Calculated properties

V2NiSi2 (C2/m), (001) surface, 15.2 Å film by PBEsol => density of states within about 0.2 eV of the Fermi level 0.774 states/eV per atom
Pt2Sn3 (P6_3/mmc), W atom occupying a Sn lattice site (WSn) (10-fold site), 16.7% W doping by r2SCAN+rVV10 => density of states within about 0.4 eV of the Fermi level 0.459 states/eV per atom
In6Sn (11-20) (R-3), d_slab = 14.0 Å by MGGAC (remark: doubtful) => density of states within about 0.2 eV of the Fermi level 0.369 states/eV per atom
La3Pd6Zn2Al (10-10) (P-3m1), d_slab = 9.8 Å by r²SCAN => work function 3.49 eV
Zr2PdGe2 (P4/mbm) by PBEsol => volume 17.5 Å³/atom
Ba5Ga (P4/mmm) by PET-MAD-S 1.6 (machine-learned potential) => elastic constant C44 7.88 GPa, Poisson's ratio (Hill average) 0.215, longitudinal speed of sound in a polycrystal 2.285 km/s, transverse speed of sound in a polycrystal 1.376 km/s, elastic Debye temperature 121.3 K
HfTaPd6 (P63/mmc), neutral Ta vacancy, 48-atom cell by r²SCAN => density of states within about 0.4 eV of the Fermi level 0.235 states/eV per atom
Ga5AlAs3Sb3 (Cm), Se substituting for As (site 3 of 3), 1 in 9 by PBEsol => substitution energy 0.24 eV
V6RhCu (Pm-3), neutral Rh vacancy (Vac_Rh), periodic cell with 32 atoms by r²SCAN => mean outward shift of the defect site's first shell of neighbours -0.046 Å, largest shift of a host atom 0.051 Å
Ba2AuGa3Ge4 (P-4m2), neutral Ga vacancy (VGa) (5-fold site), periodic cell with 30 atoms by r2SCAN+SOC => density of states within about 0.4 eV of the Fermi level 0.353 states/eV per atom
TeO3 (tellurium trioxide) (R-3c), Ca atom occupying a Te lattice site (CaTe), sublattice concentration 1/8 by PBEsol+SOC => net spin moment of the cell 4 μB, largest spin moment on one atom 0.362 μB, largest orbital moment on one atom, in size 0.002 μB
SrPt2As2 (010) (P2_1/c), d_slab = 6.7 Å by HSE06 => density of states within about 0.4 eV of the Fermi level 0.410 states/eV per atom
Al2Se3 (Cmc21) by PET-OMat-S+D3(BJ) (machine-learned potential) => volume 22.7 Å³/atom; vs experiment: Al2Se3 (Cc): volume 24.63 Å³/atom (diffraction)
MgPb2Sn2S5 (11-20) (R3m), d_slab = 6.0 Å by HSE06 => ionization energy 4.75 eV
CsCl-type cesium hydride (110) (Pm-3m), d_slab = 15.8 Å by PET-OMAD-S (machine-learned potential) => surface energy 0.17 J/m2
HfSnS4 (C2/c) by rVV10 => volume 23.5 Å³/atom